First-principles data

When Cd3P2 (P42/nmc) is measured, a = 8.754, c = 12.267 Å (D5_9).
Task: estimate the DFT-PBEsol result for alpha-Cd3P2 (space group P42/nmc).
Answer: lattice parameter a 8.699 Å and unit-cell parameter c 12.216 Å

Q: What does BLYP give for monoclinic Gd(NO3)(OH)2 (space group P2_1, No. 4)?
A: The lattice parameter a is 6.581 Å, the length of lattice vector b is 3.804 Å, the unit-cell parameter c is 8.043 Å and the lattice angle β is 95.47 deg.

In the lab, CsSCN (Pnma) shows a = 7.978, b = 6.332, c = 8.332 Å (diffraction, on the paper's own axes).
Task: estimate the SCAN result for orthorhombic CsSCN (caesium thiocyanate) (space group Pnma, No. 62).
Answer: lattice parameter a 8.010 Å, length of lattice vector b 6.265 Å and unit-cell parameter c 8.369 Å

As measured, Cu3Sn (Cmcm) has a = 5.52, b = 47.79, c = 4.333 Å (293 K, diffraction, on the paper's own axes).
Task: estimate the BLYP result for epsilon-Cu3Sn (space group Cmcm, No. 63).
Answer: lattice parameter a 5.661 Å, length of lattice vector b 52.509 Å and unit-cell parameter c 4.302 Å

As measured, NiSe2 (Pa-3) has a = 5.951 Å (pyrite).
Q: What does PBE+U give for pyrite-type nickel diselenide (space group Pa-3, No. 205)?
A: The lattice parameter a is 6.176 Å.

As measured, DyAs (Fm-3m) has a = 5.79 Å (NaCl type, 298 K).
Q: What does SCAN give for B1 dysprosium monoarsenide?
A: The lattice parameter a is 5.775 Å.

When MgCr2O4 (Cmcm) is measured, a = 2.851, b = 9.489, c = 9.679 Å (powder, X-ray diffraction, on the paper's own axes).
Task: estimate the HSEsol result for CaTi2O4-type magnesium chromite.
Answer: lattice parameter a 2.820 Å, length of lattice vector b 9.399 Å and unit-cell parameter c 9.575 Å

As measured, Pd2In3 (P-3m1) has a = 4.53, c = 5.5 Å (D5_13 type).
Q: What does optB86b-vdW give for trigonal Pd2In3 (space group P-3m1, No. 164)?
A: The lattice parameter a is 4.557 Å and the unit-cell parameter c is 5.582 Å.

Experimentally, Re2Al (I4/mmm) has a = 2.98, c = 9.58 Å (powder).
Task: estimate the optB86b-vdW result for tetragonal Re2Al (space group I4/mmm, No. 139).
Answer: lattice parameter a 2.985 Å and unit-cell parameter c 9.619 Å

As measured, AgAuTe4 (P2/c) has b = 4.478 Å (X-ray structure refinement, on the paper's own axes).
Q: What does optB88-vdW give for sylvanite AgAuTe4?
A: The lattice parameter a is 9.040 Å, the length of lattice vector b is 4.510 Å, the unit-cell parameter c is 10.313 Å and the lattice angle β is 124.25 deg.

Experimentally, Sm4GaSbS9 (Aea2) has a = 13.64, b = 13.983, c = 14.166 Å (293 K, diffraction, on the paper's own axes).
Task: estimate the PBE+D3 result for orthorhombic Sm4GaSbS9 (space group Aea2, No. 41).
Answer: lattice parameter a 13.597 Å, length of lattice vector b 13.907 Å and unit-cell parameter c 14.115 Å

As measured, DyVO4 (I41/amd) has a = 7.145, c = 6.31 Å (zircon type).
Q: What does revTPSS give for zircon dysprosium orthovanadate?
A: The lattice parameter a is 7.154 Å and the unit-cell parameter c is 6.276 Å.

When Gd (P63/mmc) is measured, a = 3.63, c = 5.78 Å (cph).
Q: What does hybrid DFT (HSE06) give for α-elemental gadolinium?
A: The lattice parameter a is 3.674 Å and the unit-cell parameter c is 5.945 Å.

Q: What does revTPSS give for monoclinic Nb3Se5Cl7 (space group P2_1/m, No. 11) (remark: it relaxed far from the starting structure)?
A: The lattice parameter a is 9.395 Å, the length of lattice vector b is 12.648 Å, the unit-cell parameter c is 8.894 Å and the lattice angle β is 116.60 deg.

In the lab, Ti2Ga (P63/mmc) shows a = 4.51, c = 5.5 Å (Ni2In type, approximate composition, X-ray diffraction).
Q: What does r2SCAN+rVV10 give for hexagonal Ti2Ga (space group P6_3/mmc, No. 194)?
A: The lattice parameter a is 4.506 Å and the unit-cell parameter c is 5.447 Å.

In experiments on NaVSi2O6 (C2/c), a = 9.634, b = 8.741, c = 5.296 Å (on the paper's own axes).
Q: What does optB86b-vdW give for NaVSi2O6 (space group C2/c)?
A: The lattice parameter a is 9.740 Å, the length of lattice vector b is 8.731 Å, the unit-cell parameter c is 5.265 Å and the lattice angle β is 106.68 deg.

Measurements on (NH4)6Sb4(SO4)3F12 (P3) find a = 16.993, c = 7.514 Å (trigonal, single crystal, 153 K, X-ray diffraction).
Task: estimate the DFT (r2SCAN) result for (NH4)6Sb4(SO4)3F12 (space group P3).
Answer: lattice parameter a 17.014 Å and unit-cell parameter c 7.508 Å

In the lab, FePS3 (C2/m) shows a = 5.939, b = 10.296, c = 6.716 Å (monoclinic layered, powder XRD, on the paper's own axes).
Q: What does PBE0 give for monoclinic FePS3 (iron thiophosphate) (space group C2/m, No. 12)?
A: The lattice parameter a is 5.962 Å, the length of lattice vector b is 10.355 Å, the unit-cell parameter c is 7.552 Å and the lattice angle β is 105.51 deg.

When CdFe2O4 (Fd-3m) is measured, a = 8.69 Å (cF56).
Q: What does r2SCAN+rVV10 give for spinel cadmium iron oxide (space group Fd-3m, No. 227)?
A: The lattice parameter a is 8.685 Å.

In experiments on ZrRu (Pm-3m), a = 3.253 Å (diffraction).
Task: estimate the rVV10 result for B2 ZrRu (space group Pm-3m).
Answer: lattice parameter a 3.295 Å

In experiments on Sn2P2Se6 (P21/c), a = 6.808, b = 7.682, c = 11.667 Å (single crystal, 293 K, single-crystal X-ray diffraction, on the paper's own axes).
Task: estimate the HSEsol result for Sn2P2Se6 (space group P21/c).
Answer: lattice parameter a 6.766 Å, length of lattice vector b 7.732 Å, unit-cell parameter c 11.732 Å and lattice angle β 124.73 deg

As measured, TiAg (P4/nmm) has a = 4.11 Å (tP4).
Q: What does revPBE+D3 give for B11 TiAg?
A: The lattice parameter a is 2.846 Å and the unit-cell parameter c is 8.001 Å.

Experiment gives CoP (Pnma) a = 5.076, b = 3.281, c = 5.599 Å (diffraction, on the paper's own axes).
Task: estimate the vdW-DF2 result for CoP (space group Pnma).
Answer: lattice parameter a 5.198 Å, length of lattice vector b 3.405 Å and unit-cell parameter c 5.788 Å

Experimentally, Co2TiSi (Fm-3m) has a = 5.77 Å.
Q: What does BLYP give for L21 Co2TiSi?
A: The lattice parameter a is 5.825 Å.

As measured, CsYHgSe3 (Cmcm) has a = 4.223, b = 15.839, c = 10.997 Å (153 K, diffraction, on the paper's own axes).
Q: What does rev-vdW-DF2 give for orthorhombic CsYHgSe3 (space group Cmcm, No. 63)?
A: The lattice parameter a is 4.244 Å, the length of lattice vector b is 15.829 Å and the unit-cell parameter c is 11.028 Å.

Experiment gives Ti2AlC (P63/mmc) a = 3.063, c = 13.645 Å (powder, X-ray diffraction).
Q: What does r2SCAN+D3 give for Ti2AlC MAX phase?
A: The lattice parameter a is 3.039 Å and the unit-cell parameter c is 13.636 Å.

Experimentally, Ag8SnSe6 (Pmn21) has a = 11.07 Å (β', 298 K, on the paper's own axes).
Task: estimate the LAK result for orthorhombic Ag8SnSe6 (space group Pmn2_1, No. 31) (remark: it relaxed far from the starting structure).
Answer: lattice parameter a 8.272 Å, length of lattice vector b 8.101 Å and unit-cell parameter c 11.366 Å

Experiment gives La2O3 (P-3m1) a = 3.93, c = 6.139 Å (powder X-ray diffraction).
Q: What does r2SCAN+D3 give for hexagonal lanthanum sesquioxide?
A: The lattice parameter a is 3.928 Å and the unit-cell parameter c is 6.084 Å.

In experiments on BaNd2CuO5 (P4/mbm), a = 6.703, c = 5.819 Å.
Q: What does r2SCAN+rVV10 give for brown phase BaNd2CuO5?
A: The lattice parameter a is 6.694 Å and the unit-cell parameter c is 5.803 Å.

In the lab, LiMnPO4 (Pnma) shows a = 10.419, b = 6.088, c = 4.73 Å (150 K, four-circle X-ray diffraction, on the paper's own axes).
Task: estimate the r2SCAN+rVV10 result for lithiophilite (lithium manganese(II) phosphate).
Answer: lattice parameter a 10.356 Å, length of lattice vector b 6.076 Å and unit-cell parameter c 4.702 Å

In experiments on Mn2Sb (P4/nmm), a = 4.08, c = 6.55 Å (C38).
Task: estimate the DFT-PBEsol result for tetragonal dimanganese antimonide (space group P4/nmm, No. 129).
Answer: lattice parameter a 3.861 Å and unit-cell parameter c 6.199 Å

Measurements on Li2EuGeS4 (I-42m) find a = 6.545, c = 7.696 Å (tetragonal, 173 K).
Task: estimate the LAK result for tetragonal Li2EuGeS4 (space group I-42m, No. 121).
Answer: lattice parameter a 6.550 Å and unit-cell parameter c 7.909 Å